Computed values

| Compound | Space group | Case | Functional | Remark | Result | experiment |
|---|---|---|---|---|---|---|
| Hf4Zr2C3O2 | C2 | - | HSE06 | - | ΔHf -1.61 eV/atom | - |
| TiMoSi | P-62m | (10-10) surface, 17.8 Å film | HSE12s | - | DOS near EF (about ±0.2 eV) 0.527 states/eV per atom | - |
| TaNbN | P21/m | - | TM | - | DOS near EF (about ±0.2 eV) 0.411 states/eV per atom | - |
| CsRb2MgBr5 | Immm | - | r2SCAN+SOC | - | ΔHf -2.02 eV/atom | - |
| TaNb3Fe12 | Im-3m | - | PBEsol | - | V/N 11.9 A^3/atom | - |
| TlCuZrSe3 | Cmcm | (110)-oriented surface, 3.7 Å thick film | HSE06 | - | E_vac − E_VBM 4.86 eV | - |
| ZrTiCoNiGe2 | Pm | - | r2SCAN | - | ΔHf -0.67 eV/atom | - |
| Ti3MoZn2 | Cmmm | - | HSE06 | - | ΔHf -0.18 eV/atom | - |
| MgCd2Zn4Te7 | R3m | neutral O_i, 42-atom supercell | SOGGA | - | calculated largest energy gap near the Fermi level 0.821 eV; calculated HOMO-LUMO gap 0.821 eV | - |
| Ti2WCu | P4/mmm | neutral Ti_Cu, 32-atom supercell | HSE06 | - | DOS near EF (about ±0.4 eV) 0.756 states/eV per atom | - |
| cobalt | P6/mmm | (0001)-oriented surface, 3.2 Å thick film | PBEsol+SOC | - | electron work function 4.17 eV | Co (hcp, P63/mmc): work function 5.1 eV ((0001) face, 300 K, photoemission) |
| VSn2 | - | slab model of the (0001) surface, ~7 Å thick, outermost Sn replaced by Ge | r2SCAN | - | magnetic moment per atom 0.87 μ_B/atom | - |
| 4H hexagonal silver | - | (10-11)-oriented surface, 4.2 Å thick film | PBEsol | - | E_surf 1.07 J m-2 | Ag (Fm-3m): mean surface energy 1.12 J/m² (polycrystal) |
| MgSc3Au2 | Pmc21 | neutral Mg vacancy, 24-atom cell | PBEsol | - | DOS near EF (about ±0.4 eV) 0.836 states/eV per atom | - |
| AuAg2 | I4/mmm | neutral V_Ag, Au-rich limit, 27-atom supercell | PET-MAD-S 1.6 (machine-learned potential) | - | formation energy E_f 0.75 eV | - |
| Pd6AuSn12 | R-3 | neutral V_Pd, 38-atom supercell | r2SCAN | - | average outward relaxation of the first-neighbor shell around the defect -0.175 angstrom; max. displacement of host atoms 0.980 angstrom | - |
| V6Cr5Al | Immm | Fe_V (next to 2 Al, 6 Cr and 6 V), with 8.33% iron | r2SCAN | - | DOS near EF (about ±0.4 eV) 0.780 states/eV per atom | - |
| LaIr | P63/mmc | (10-10)-oriented surface, 15.4 Å thick film | vdW-DF-cx | doubtful: it includes the strain energy of another functional's geometry | E_surf 1.40 J m-2 | - |
| B4As3P | P-43m | - | r2SCAN | - | ΔHf -0.19 eV/atom | - |
| ordered TaMoS0.5Se3.5 | Pm | - | optB88-vdW | - | DOS near EF (about ±0.4 eV) 0.541 states/eV per atom | - |
| ZnSnSbBi | R3m | (11-20) surface, 9.1 Å film | r2SCAN+SOC | - | DOS near EF (about ±0.2 eV) 0.157 states/eV per atom | - |
| EuZn2Ge2 | I4/mmm | - | PBEsol | - | magnetic moment per atom 1.39 μ_B/atom | saturation moment per atom 1.32 μB (powder, in a saturating field, 2 K, magnetization at 5.5 T) |
| MnFeZrSi2 | I-4m2 | Mo_Zr, substituted fraction x = 1/5 | LDA | - | DOS near EF (about ±0.4 eV) 0.785 states/eV per atom; spin polarization near the Fermi level -28.84 %; net spin magnetization integrated over the cell 18.35 Bohr magnetons; highest spin moment of any atom 2.191 Bohr magnetons | - |
| Ni6Zn8Ga | R-3 | (0001)-oriented surface, 9.7 Å thick film | HSE12s | doubtful: it includes the strain energy of another functional's geometry | E_surf 1.16 J m-2 | - |